Simulation summary

Compound & Space group & Case & Theory & Result & measured \\
\hline
Ti8CN3 & P2/m & - & DFT (r2SCAN) & lattice parameter along the a axis 4.967 Å; unit cell dimension b 3.055 Å; c-axis lattice parameter 9.907 Å; density 4.827 g/cm³; average nearest-neighbor distance 2.079 Å; conventional unit-cell parameter β 90.02 degrees & - \\
Ga5AlP6 & P3m1 & +0.5% biaxial strain in the (0001) plane & DFT-PBE & lattice parameter along the a axis 3.902 Å; c-axis lattice parameter 19.15 Å; density 3.692 g/cm³; average nearest-neighbor distance 2.390 Å; minimum distance from Ga to its nearest neighbors 2.390 Å; distance from gallium to the furthest atom in its first coordination sphere 2.396 Å & - \\
Cr3FeSi4 & R3 & +2.4% biaxial strain in the (0001) plane & DFT-PBE & lattice parameter along the a axis 6.633 Å; c-axis lattice parameter 7.734 Å; density 5.480 g/cm³; average nearest-neighbor distance 2.328 Å; minimum distance from Si to its nearest neighbors 2.226 Å; distance from silicon to the furthest atom in its first coordination sphere 2.930 Å & - \\
GdPtHgCd & F-43m & +2.4% uniaxial strain along [111] & DFT-PBE & lattice parameter along the a axis 7.055 Å; density 12.59 g/cm³; average nearest-neighbor distance 3.019 Å; minimum distance from Pt to its nearest neighbors 3.000 Å; distance from platinum to the furthest atom in its first coordination sphere 3.220 Å; avg. transverse strain εT -0.932 % & - \\
In3Ga2Sb5 & R3m & -3% biaxial strain in the (0001) plane & DFT-PBEsol & lattice parameter along the a axis 4.364 Å; c-axis lattice parameter 56.16 Å; density 5.877 g/cm³; average nearest-neighbor distance 2.689 Å; minimum distance from Sb to its nearest neighbors 2.640 Å; distance from antimony to the furthest atom in its first coordination sphere 2.812 Å & - \\
W2MoGeSi5 & Cm & - & DFT (r2SCAN) & lattice parameter along the a axis 12.06 Å; unit cell dimension b 4.569 Å; c-axis lattice parameter 4.549 Å; density 9.122 g/cm³; average nearest-neighbor distance 2.589 Å; conventional unit-cell parameter β 100.6 degrees & - \\
KYS2 & R-3m & at 3 GPa & DFT-PBE & lattice parameter along the a axis 3.974 Å; c-axis lattice parameter 21.52 Å; density 3.253 g/cm³; average nearest-neighbor distance 2.827 Å; minimum distance from K to its nearest neighbors 3.111 Å; distance from potassium to the furthest atom in its first coordination sphere 3.111 Å & KYS2 (R-3m) at ambient pressure: a = 4.022, c = 21.884 Å (293 K, diffraction) \\
Fe3Ni4Hg & Pmmm & +0.8% biaxial strain in the (001) plane & DFT-PBE & lattice parameter along the a axis 3.677 Å; unit cell dimension b 3.754 Å; c-axis lattice parameter 7.269 Å; density 9.979 g/cm³; average nearest-neighbor distance 2.512 Å; minimum distance from Fe to its nearest neighbors 2.458 Å & - \\
In2GeGa2Te5 & R3m & -1% biaxial strain in the (0001) plane & DFT-PBEsol & lattice parameter along the a axis 4.198 Å; c-axis lattice parameter 51.89 Å; density 6.791 g/cm³; average nearest-neighbor distance 2.954 Å; minimum distance from Te to its nearest neighbors 2.876 Å; distance from tellurium to the furthest atom in its first coordination sphere 3.080 Å & - \\
silver chromium disulfide (AgCrS2) & R3m & - & DFT-PBEsol & lattice parameter along the a axis 3.475 Å; c-axis lattice parameter 19.99 Å; density 5.337 g/cm³; average nearest-neighbor distance 2.374 Å & a = 3.487 Å \\
CuGaBTe4 & I-4 & -3% uniaxial strain along [001] & DFT-PBE & lattice parameter along the a axis 5.585 Å; c-axis lattice parameter 11.70 Å; density 5.956 g/cm³; average nearest-neighbor distance 2.388 Å; minimum distance from Te to its nearest neighbors 2.295 Å; distance from tellurium to the furthest atom in its first coordination sphere 2.664 Å & - \\
Mn5Si3-type pentaniobium trisilicide & - & - & DFT-PBEsol & lattice parameter along the a axis 7.507 Å; c-axis lattice parameter 5.220 Å; density 7.154 g/cm³; average nearest-neighbor distance 2.593 Å & a = 7.54, c = 5.249 Å (D8_8), density 7.05 g/cm³ (hexagonal, stabilized by carbon, nitrogen and boron) \\